{"compound": "WNi2Ru", "space_group": "P4/mmm", "method": "r2SCAN", "width of the energy range where the principal components of Re ε differ in sign [eV]": 0.00, "avg. Im ε_inter for λ from 800 to 2500 nm": 61}
{"compound": "GaCu5Ge", "space_group": "#63", "method": "r2SCAN", "width of the energy range where the principal components of Re ε differ in sign [eV]": 0.00, "avg. Im ε_inter for λ from 800 to 2500 nm": 38}
{"compound": "GeTaS3", "space_group": "#62", "method": "r2SCAN+rVV10", "real part of the dielectric constant at a wavelength of 633 nm": 2.2, "Im(ε) at 633 nm": 6.6}
{"compound": "MnCd5Br12", "space_group": "#12", "method": "r2SCAN+U+rVV10", "me* [m_0]": 0.31}
{"compound": "MnPd5Sb", "space_group": "P4/mmm", "method": "r2SCAN", "remark": "metallic, and in good metals electrons carry most of the heat", "Pugh's ratio B/G": 2.72, "compressional wave velocity [km/s]": 4.68, "transverse speed of sound [km/s]": 2.32, "average elastic wave velocity vm [km/s]": 2.61, "T_Debye [K]": 304, "minimum lattice thermal conductivity [W/(m K)]": 0.80}
{"compound": "Mn2TiS6", "space_group": "C2/m", "method": "HSE06", "computed band gap [eV]": 0.82}
{"compound": "MnTl6Cl8", "space_group": "#225", "method": "r2SCAN+U+rVV10", "magnetization M [Bohr magnetons per atom]": 0.33}
{"compound": "Ni2Pd6Cu3", "space_group": "P-1", "method": "r2SCAN", "avg. Bader vol. (Ni) [Å^3]": 11.2, "avg. Bader vol. (Pd) [Å^3]": 15.2, "avg. Bader vol. (Cu) [Å^3]": 11.3}
{"compound": "CuK3Cl5", "space_group": "#72", "method": "r2SCAN+rVV10 shifted to the HSE06 gap", "refractive index extrapolated to infinite wavelength": 1.68, "electronic dielectric constant": 2.81, "refractive index n (λ = 589 nm)": 1.78, "long-wavelength birefringence": 0.053, "birefringence Δn at 589 nm": 0.091, "photon energy at which the direct absorption coefficient reaches 1 μm⁻¹ [eV]": 2.31}
{"compound": "C26H28Cl2N4O2RuS2", "space_group": "#5", "method": "r2SCAN+rVV10", "electron effective mass for density of states calculations [m_0]": 5.4, "NC (300 K) [cm^-3]": 3.1e+20, "energy separation between the two lowest conduction bands [eV]": 0.03, "mh* [m_0]": 12, "mdh* [m_0]": 9.6, "valence-band effective DOS at room temperature [cm^-3]": 7.5e+20}
{"compound": "AlK2RbP2", "space_group": "#72", "method": "r2SCAN", "r2SCAN-calculated gap in the absence of spin-orbit effects [eV]": 1.05}
{"compound": "Hf4AlC2Bi", "space_group": "#187", "method": "r2SCAN", "V/N [Å³/atom]": 17.3}
{"compound": "Bi2LaF11", "space_group": "#72", "method": "r2SCAN", "reflectivity (450 nm) [%]": 6, "reflectivity (550 nm) [%]": 4, "reflectivity (633 nm) [%]": 2, "reflectivity (650 nm) [%]": 3}
{"compound": "Cs2Mg(SCN)4·2H2O", "space_group": "#15", "method": "r2SCAN+rVV10", "energy separation ΔE to the next valence band [eV]": 0.00}
{"compound": "NbAgO3", "space_group": "#161", "method": "r2SCAN", "effective hole mass parallel to the ab plane [m_0]": 2.4, "effective hole mass along the crystallographic c axis [m_0]": 5.5}
{"compound": "K2HfBr4Cl2", "space_group": "C2/m", "method": "r2SCAN+rVV10", "3p-projected electron count per K site in the occupied bands": 6.0, "occupied K 3p band center relative to the valence band maximum [eV]": -12.13, "5d-projected electron count per Hf site in the occupied bands": 2.5, "4p-projected electron count per Br site in the occupied bands": 5.5, "occupied Br 4p band center relative to the valence band maximum [eV]": -1.39, "3p-projected electron count per Cl site in the occupied bands": 5.5}
{"compound": "InZnAu6", "space_group": "#69", "method": "r2SCAN", "reflectivity (450 nm) [%]": 51, "reflectivity (550 nm) [%]": 78, "reflectivity (633 nm) [%]": 83, "reflectivity (650 nm) [%]": 84}
{"compound": "C6H4Cl5NSTe2", "space_group": "P-1", "experiment": "volume 18.16 Å³/atom (296 K, diffraction)", "method": "r2SCAN+rVV10", "V/N [Å³/atom]": 17.6}
{"compound": "GdNaFr2F6", "space_group": "#225", "method": "r2SCAN", "ΔEf [eV/atom]": -3.51}
{"compound": "BaCa3Au2", "space_group": "C2/m", "method": "r2SCAN", "elastic constant C44 [GPa]": 10.4, "elastic constant C55 [GPa]": 8.0, "elastic constant C66 [GPa]": 17.1, "elastic constant C15 [GPa]": 2.1, "elastic constant C25 [GPa]": 2.4, "elastic constant C35 [GPa]": -2.1}
{"compound": "CoY2B6", "space_group": "#55", "method": "r2SCAN", "plasma frequency [eV]": 2.11, "rms Fermi velocity ⟨v_F²⟩^(1/2) [×10⁵ m/s]": 2.92, "ρλ [×10⁻¹⁶ Ω m²]": 35.1, "smallest intraband plasma frequency [eV]": 0.81, "largest principal plasma frequency [eV]": 3.13, "product of resistivity and electron mean free path along the most favourable axis [×10⁻¹⁶ Ω m²]": 17.2}
{"compound": "SnPdRhMg", "space_group": "#216", "method": "r2SCAN", "ΔEf [eV/atom]": -0.62}
{"compound": "RhCoSe4", "space_group": "#14", "method": "r2SCAN", "mean Bader charge on cobalt atoms [e]": 0.60, "mean Bader charge on rhodium atoms [e]": 0.29, "mean Bader charge on selenium atoms [e]": -0.22}
{"compound": "PdTe4", "space_group": "#53", "method": "r2SCAN+rVV10", "ε2^inter(0.5 eV)": 69, "ε2^inter(0.75 eV)": 47, "ε2^inter(1 eV)": 33, "ε2^inter(1.25 eV)": 39, "ε2^inter(1.5 eV)": 44, "ε2^inter(2 eV)": 28}
{"compound": "Al3Ga4Zn2", "space_group": "#156", "method": "r2SCAN", "L* value": 98, "CIELAB a*": 0.00, "CIELAB b*": 0.00, "C*ab": 0.00}
{"compound": "Ag3In2Sn2", "space_group": "C2/m", "method": "r2SCAN", "real part of the dielectric constant at a wavelength of 633 nm": -20, "Im(ε) at 633 nm": 22}
{"compound": "MgLa2S3", "space_group": "#164", "method": "r2SCAN", "reflectivity (450 nm) [%]": 16, "reflectivity (550 nm) [%]": 26, "reflectivity (633 nm) [%]": 46, "reflectivity (650 nm) [%]": 49}
{"compound": "C12H15F3N4O2Sn", "space_group": "#2", "method": "r2SCAN+rVV10", "me* [m_0]": 6.70}
{"compound": "InAg4", "space_group": "#87", "method": "r2SCAN", "shear modulus G [GPa]": 23.5, "Young's modulus [GPa]": 65.0, "Poisson ratio": 0.39, "crystallographic density Dx [g/cm^3]": 10, "K [GPa]": 94.4, "universal anisotropic index": 3.1}
{"compound": "Sr4Mn3O8Cl2", "space_group": "I4/mmm", "method": "r2SCAN+U", "Pugh's ratio B/G": 1.32, "compressional wave velocity [km/s]": 5.54, "transverse speed of sound [km/s]": 3.40, "average elastic wave velocity vm [km/s]": 3.76, "T_Debye [K]": 462, "minimum lattice thermal conductivity [W/(m K)]": 1.2}
{"compound": "C6H18SSi2", "space_group": "#15", "method": "r2SCAN+rVV10", "me* at 9° from c [m_0]": 0.55, "effective electron mass m*e (⊥ to that direction) [m_0]": 0.59}
{"compound": "Cu2MnP2O8", "space_group": "#1", "method": "r2SCAN+U", "antiferromagnetic-to-paramagnetic transition temperature [K]": 43, "mean-field transition temperature TMF [K]": 81, "Weiss temperature θW [K]": -60, "magnon bandwidth [meV]": 49, "maximum magnon velocity [km/s]": 3.3, "smallest spin wave velocity [km/s]": 0.88}